Calculated properties

intermetallic Pd2NiAg2Cu7 in Pmm2, No. 25 / DFT-PBE (remark: doubtful: it includes the strain energy of another functional's geometry) / formation energy 0.05 eV per atom
Ti2CoCu in P4/mmm / PET-OMat-S (machine-learned potential) / formation energy -0.22 eV per atom
Y2Cr17C3 (yttrium chromium carbide) in R-3m, No. 166 / DFT-PBE / formation energy 0.01 eV per atom
HgO6TeW in P-421m, No. 113 / DFT-PBE (remark: doubtful: it includes the strain energy of another functional's geometry) / formation energy -1.29 eV per atom
intermetallic TiMoCo4 in Pmma, No. 51 / PET-OMat-S (machine-learned potential) / formation energy -0.14 eV per atom
Cd2HgF6 (cadmium mercury fluoride) in Immm, No. 71 / SevenNet-l3i5 (machine-learned potential) / formation energy -1.98 eV per atom
lutetium monotelluride in P-6m2, No. 187 / PET-OMat-S (machine-learned potential) / formation energy -1.12 eV per atom
ordered In0.5Ga0.5Sb in R-3m, No. 166 / DFT-r2SCAN (remark: doubtful: it includes the strain energy of another functional's geometry) / formation energy 0.02 eV per atom
As2GaIn2N in P3m1, No. 156 / PET-MAD-S 1.6 (machine-learned potential) / formation energy -0.08 eV per atom
Mg3Au3GaSb (magnesium gold gallium antimonide) in R3m, No. 160 / MACE-MPA-0 (machine-learned potential) / formation energy -0.30 eV per atom
cubic AlPt3 / DFT-PBE (remark: doubtful: it includes the strain energy of another functional's geometry) / formation energy -0.69 eV per atom; vs lab value: AlPt3 (P4/mbm): formation enthalpy -280 kJ/mol (quoted from the de Boer 1988 and Pretorius 1991 compilations)
BiVTe4 (bismuth vanadium telluride) in P-6m2, No. 187 / PBE+D3(BJ) / formation energy -0.07 eV per atom